Simulation summary

crystal, symmetry, case, theory, remark, result, measured
V2NbHfC4, "P2/m, #10", -, DFT (PBEsol), -, incompressibility 298 GPa, -
NiPt3Fe2, "C2/m, #12", -, DFT (PBEsol), -, incompressibility 232 GPa, -
Rh5Ge3, "Cmmm, #65", -, rev-vdW-DF2, -, electronic density of states near the Fermi level (within about 0.2 eV) 0.416 states/eV per atom, -
VCoSi, F-43m, -, AM05, -, CBM effective mass 0.33 m₀, -
InNaO2, "R-3m, #166", -, CAM-B3LYP, -, theoretical bandgap 6.58 eV, band gap = 3.9 eV (powder)
Al2Cu2SeS3, "C2, #5", -, HSE06 hybrid DFT, -, cell parameter a 11.88 Å; lattice parameter b 5.406 Å; c-axis lattice parameter 5.421 Å; D_calc 3.804 g/cm³; average nearest-neighbour interatomic distance 2.296 Å; lattice parameter β (conventional cell) 116.7 degrees, -
Cu2LiSi, "Fm-3m, #225", -, HSE12s+SOC, -, lowest optical phonon frequency at Γ (imaginary shown as negative) 129.6 1/cm, -
MgLi2Cl2Br2, "Cmmm, #65", -, PBEsol+D3(BJ), -, theoretical bandgap 5.14 eV, -
Al3AsSb2, "P3m1, #156", at 0.5 GPa, r2SCAN0, -, theoretical bandgap 1.92 eV, -
In3PtLa, "I4mm, #107", -2% biaxial strain in the (001) plane, r2SCAN meta-GGA, -, out-of-plane strain ε⊥ for the (001) orientation 3.478 %, -
Bi2Li5Rb, "P3m1, #156", -, r2SCAN+D3(BJ), -, mean atomic volume 26.7 Å³/atom, -
Zn3BeTeS3, "Cm, #8", -, r2SCAN meta-GGA, -, theoretical bandgap 2.48 eV, -
Mn10PbSi, C2/m, -, BEEF-vdW, -, net spin moment 2.80 μB/atom, -
HfSnSi2O8, "C2/m, #12", -, r2SCAN+rVV10, -, theoretical bandgap 3.68 eV, -
ZnNiLa2, "Amm2, #38", at 3 GPa, HSE06 hybrid DFT, -, electronic density of states near the Fermi level (within about 0.2 eV) 0.729 states/eV per atom; Fermi-surface average of vF 2.600 10⁵ m/s, -
AlPt4Ti, "Cmmm, #65", +2% biaxial strain in the (001) plane, PET-MAD-S 1.6 (machine-learned potential), -, lowest optical phonon frequency at Γ (imaginary shown as negative) 55.25 1/cm, -
Ga3Ru2, "I4/mmm, #139", on the lattice of Ru2Al3, DFT (PBEsol), -, ρ0 × λ (∥ c) 18.12 10⁻¹⁶ Ω m², -
rhombohedral BaTiO3, R3m, +0.8% biaxial strain in the (0001) plane, r2SCANh, -, theoretical Eg (direct) 4.180 eV, "unstrained BaTiO3 (tetragonal, P4mm): smallest direct gap = 3.13 eV (single crystal, 298 K, from k^2 extrapolation, optical absorption edge)"
ZnCd2MgTe4, "Amm2, #38", -, SG4, -, theoretical bandgap 1.02 eV, -
ZnCuAgGeTe4, "I-4, #82", -1.5% biaxial strain in the (001) plane, r2SCAN meta-GGA, -, lowest optical phonon frequency at Γ (imaginary shown as negative) 40.66 1/cm, -
CsPSSe2, "Immm, #71", -1.6% uniaxial strain along [100], r2SCAN meta-GGA, without LO-TO splitting, top zone-centre optical mode 519 1/cm, -
SrGeNb2O8, "C2/m, #12", "-3% biaxial strain in the (001) plane, other dimensions held", HSE06 hybrid DFT, -, average nearest-neighbour interatomic distance 1.878 Å; minimum distance from Ge to its nearest neighbors 1.839 Å; first-shell Ge bond distance (max.) 1.885 Å, -
Al2GaN3, "P3m1, #156", -3% uniaxial strain along [0001], HSE06+BSE, -, refractive index at 589 nm including excitonic effects 2.278, "Al2GaN3 (alloy, P63mc): refractive index = 2.176 (film, in the basal plane, prism coupling at 632.8 nm)"
zeta′-SnAu5, -, at 5 GPa, r2SCAN+rVV10, -, theoretical bandgap 0.00 eV, "SnAu5 (R32) at ambient pressure: band gap = 0 eV (a metal, no gap)"